Simulation summary

Measurements on undoped BaCrO4 (Pnma) find a band gap of 2.63 eV (powder, UV-visible diffuse reflectance). DSH gives V substituting for Cr in BaCrO4 [Pnma] (1 in 8) a calculated largest gap near EF of 4.783 eV, a calculated HOMO-LUMO gap of 4.783 eV, a total magnetic moment per cell of 1 μ_B and a largest local spin magnetic moment μ_spin of 0.815 μ_B.